DFT results

Within linear response in PBEsol, tetragonal Cu2As (space group P4/nmm) is found to have an electron-phonon coupling constant λ of 0.43.

Within linear response in PBEsol, orthorhombic CaIrSi2 (space group Cmcm) is found to have an electron-phonon coupling constant λ of 0.68.

Within linear response in PBEsol, tetragonal zirconium silicon sulfide (ZrSiS) (space group P4/nmm) is found to have an electron-phonon coupling constant λ of 0.12.

La2Rh3Zn (space group R-3m) was studied in linear response in PBEsol, where its electron-phonon coupling constant λ equals 0.54.

Within linear response in PBEsol, cubic Na2PdSb (space group F-43m) is found to have an electron-phonon coupling constant λ of 0.69.

hexagonal HfRh6Si4 (space group P-6m2) was studied in linear response in PBEsol, where its electron-phonon coupling constant λ equals 0.30.

LaTcRuSi2 (space group I-4m2) was studied in linear response in PBEsol, where its electron-phonon coupling constant λ equals 0.44.

fluorite protactinium dioxide was studied in linear response in PBEsol, where its electron-phonon coupling constant λ equals 0.36.

BaGa2Ge2 (space group I4/mmm) was studied in linear response in PBEsol, where its electron-phonon coupling constant λ equals 1.08.

Within linear response in r2SCAN, NaPt2H6 (space group P4/mmm) is found to have an electron-phonon coupling constant λ of 0.33.

Within linear response in PBEsol, cubic LiCuBe2 (space group Fm-3m) is found to have an electron-phonon coupling constant λ of 0.46.

tetragonal BaIr2C (space group P4/mmm) was studied in linear response in PBEsol, where its electron-phonon coupling constant λ equals 0.49.

Within linear response in PBEsol, Hf2BeZnB (space group Amm2) is found to have an electron-phonon coupling constant λ of 0.27.

rhombohedral NaSn2As2 (space group R-3m) was studied in linear response in PBEsol, where its electron-phonon coupling constant λ equals 0.72.

cubic Ca2Rh (space group Fm-3m) was studied in linear response in PBEsol, where its electron-phonon coupling constant λ equals 0.25.

Within linear response in PBEsol, Lu2RhIr (space group P4/mmm) is found to have an electron-phonon coupling constant λ of 0.08.

Within linear response in PBEsol, TiCuAuZn (space group F-43m) is found to have an electron-phonon coupling constant λ of 0.51.

trigonal CaY2SbPo2 (space group P-3m1) was studied in linear response in PBEsol, where its electron-phonon coupling constant λ equals 0.18.

SrRhN (space group P42/mmc) was studied in linear response in PBEsol, where its electron-phonon coupling constant λ equals 0.26.

Within linear response in PBEsol, cubic ordered Ta0.5Nb0.5 (space group Pm-3m) is found to have an electron-phonon coupling constant λ of 1.09. Experimentally, NbTa (alloy, Im-3m) has an electron–phonon coupling constant of 0.78 (by McMillan's formula, from measured Tc and Debye temperature).

Within linear response in PBEsol, rhombohedral dicalcium nitride (Ca2N) (space group R-3m) is found to have an electron-phonon coupling constant λ of 0.10.

rhombohedral LiAgB2 (space group R3m) was studied in linear response in PBEsol, where its electron-phonon coupling constant λ equals 0.74.

monoclinic Ac3Ir (space group C2/m) was studied in linear response in PBEsol, where its electron-phonon coupling constant λ equals 0.61.

Within linear response in PBEsol, hexagonal hafnium nitride (HfN) (space group P63/mmc) is found to have an electron-phonon coupling constant λ of 0.35.

cubic CaLaMg2 (space group Fm-3m) was studied in linear response in PBEsol, where its electron-phonon coupling constant λ equals 0.43.

Within linear response in PBEsol, hexagonal Y3Ge5 (space group P-62m) is found to have an electron-phonon coupling constant λ of 0.60.

AuCu3-type YPt3 was studied in linear response in PBEsol, where its electron-phonon coupling constant λ equals 0.28.

hexagonal ordered Sr0.5Ca0.5Hg2 (space group P6/mmm) was studied in linear response in PBEsol, where its electron-phonon coupling constant λ equals 0.51.

hexagonal Ac3PdPt2Sn3 (space group P-62m) was studied in linear response in PBEsol, where its electron-phonon coupling constant λ equals 0.26.

Within linear response in PBEsol, tetragonal ScZrCd (space group I4mm) is found to have an electron-phonon coupling constant λ of 0.34.

tetragonal SrCd2Ge2 (space group I4/mmm) was studied in linear response in r2SCAN, where its electron-phonon coupling constant λ equals 1.19.

Within linear response in PBEsol, tetragonal Nb2MoAl (space group P42/mmc) is found to have an electron-phonon coupling constant λ of 1.52.